{"formula": "triclinic C4N5S3", "sg": "P-1", "case": "at p = 6 GPa", "xc": "r²SCAN+D3(BJ)", "maximum distance from S to its first-shell neighbors [Å]": 1.713, "change in cell volume [%]": -17.00}
{"formula": "orthorhombic K2SiAsP", "sg": "Ima2", "xc": "DFT-HSE06", "unit-cell parameter a [Å]": 6.231, "cell length b [Å]": 13.16, "c-axis length [Å]": 6.977, "ρ_calc [g/cm³]": 2.463, "mean nearest-neighbour (NN) spacing [Å]": 2.725, "minimum first-shell coordination distance d_min of As [Å]": 2.372}
{"formula": "orthorhombic Ge3O4", "sg": "Pbam", "case": "+3.38% shear deformation between [100] and [010]", "xc": "DFT-PBEsol", "E(ε) − E(0) [meV per atom]": 2.459, "shear stress [GPa]": 1.813}
{"formula": "rhombohedral Mo3Co2Cu3", "sg": "R32", "xc": "MACE-MPA-0 (machine-learned potential)", "elastic constant C44 [GPa]": 85.96, "polycrystalline Poisson's ratio ν (Hill average)": 0.364, "longitudinal sound velocity vl (polycrystalline) [km s⁻¹]": 5.778, "polycrystalline transverse sound velocity [km s⁻¹]": 2.669, "elastic Debye temperature θD [K]": 377.8}
{"formula": "inverse spinel MgFe2O4", "sg": "Imma", "xc": "DFT-HSE06", "net magnetic moment μ [μB per atom]": 0.00, "experiment": "MgFe2O4 (spinel, Fd-3m): saturation moment per atom 0.157 μB (extrapolated to 0 K)"}
{"formula": "hexagonal BN", "sg": "P-6m2", "case": "+2% uniaxial deformation along [1-100]", "xc": "HLE16", "remark": "doubtful", "electron effective mass [mₑ]": 1.41}
{"formula": "tetragonal Ba2HfTaO6", "sg": "P4/mmm", "case": "+2% (110) biaxial strain", "xc": "DFT-r2SCAN", "remark": "doubtful", "E(ε) − E(0) [meV per atom]": 12.17}
{"formula": "cubic MgCdGe", "sg": "F-43m", "case": "+1.5% uniaxial deformation along [111]", "xc": "HISS", "remark": "doubtful: the gap is so narrow that the bands may be crossed or inverted", "computed electronic band gap [eV]": 0.14}
{"formula": "rhombohedral Al4Zr2C5", "sg": "R-3m", "case": "+1.5% (10-10) biaxial strain", "xc": "DFT-r2SCAN", "volume per atom [Å³ per atom]": 12.3, "experiment": "unstrained Al4Zr2C5 (R3m): volume 11.86 Å³/atom (diffraction)"}
{"formula": "triclinic C4H4TlI3N2", "sg": "P-1", "case": "-0.75% uniaxial deformation along [010]", "xc": "GW (G0W0 from r²SCAN)", "computed electronic band gap [eV]": 3.91}
{"formula": "orthorhombic PdPt", "sg": "Cmmm", "xc": "DFT-PBEsol", "remark": "doubtful: the cells may differ in a second way, such as a distortion that only some of them made, so their differences needn't come from the stated change", "D(E) averaged from about 0.2 eV below to about 0.2 eV above EF [states/eV per atom]": 1.275}
{"formula": "rhombohedral VMnCo4Ga2", "sg": "R3m", "case": "R3m ordering, 25% unlike pairs", "xc": "PET-OMat-S (machine-learned potential)", "volume per atom [Å³ per atom]": 11.9}